Calculations on Ag₂Al₂NiRhTi₂ (space group F222, #22) with DFT-PBEsol yield an atomic volume of 14.9 Å3/atom. Calculations on Ni3Ag2Cu2 (space group I4mm) with EAM (force field) yield an atomic volume of 13.4 Å3/atom. Calculations on kesterite Cu₂Se₄SnZn (space group I4̄, #82) (biaxially strained by +0.75% in the (110) plane) with DFT-r2SCAN yield an atomic volume of 23.3 Å3/atom. In the lab, unstrained Cu2Se4SnZn (I-42m) shows a volume of 22.93 Å³/atom (diffraction). With PET-OMat-S (machine-learned potential), we obtain for HfPdPb (space group Pnma) an atomic volume of 21.8 Å3/atom. With DFT-PBEsol, we obtain for InLaS₂ (space group R3̄m, #166) (biaxially strained by -1.5% in the (0001) plane) an atomic volume of 27.1 Å3/atom. With GFN1-xTB (tight binding), we obtain for CuPd₇ (space group I4/mmm, #139) an atomic volume of 15.5 Å3/atom. Calculations on C₄H₆N₄O₃Se₂ (space group P1̄, #2) (under an applied pressure of 2 GPa) with rVV10 yield an atomic volume of 10.3 Å3/atom. Calculations on SrSnS3 (space group Pm-3m) with MACE-MPA-0 (machine-learned potential) yield an atomic volume of 25.2 Å3/atom. With PET-OMAD-S (machine-learned potential), we obtain for Cd₅SeSnTe₅ (space group Cm, #8) an atomic volume of 26.7 Å3/atom. Calculations on C₁₄H₁₀In₂Cl₄O₄ (space group P1̄, #2) with DFT (LDA) yield an atomic volume of 12.0 Å3/atom. With HSE06+D3, we obtain for alpha-CF₄ (remark: doubtful: two programs disagree under rev-vdW-DF2) an atomic volume of 13.4 Å3/atom. When CF4 (C2/c) is measured, the volume is 13.32 Å³/atom (diffraction). With r2SCAN+D3(BJ), we obtain for O₂S (space group Aea2, #41) (under an applied pressure of 3 GPa) an atomic volume of 14.5 Å3/atom. As measured, O2S (Aea2) at ambient pressure has a volume of 18.45 Å³/atom (143 K, diffraction). Calculations on AsCs₂PZn₂ (space group P6̄m2, #187) with DFT-PBEsol yield an atomic volume of 28.7 Å3/atom. With DFT-PBEsol, we obtain for Ag₂BaCuF₈ (space group I4̄, #82) (under an applied pressure of 10 GPa) an atomic volume of 12.3 Å3/atom. Calculations on FeIr2 (space group Fmmm) with DFT-r2SCAN yield an atomic volume of 13.6 Å3/atom. Calculations on AlHgInS₂Te₂ (space group C2, #5) with WC yield an atomic volume of 28.5 Å3/atom.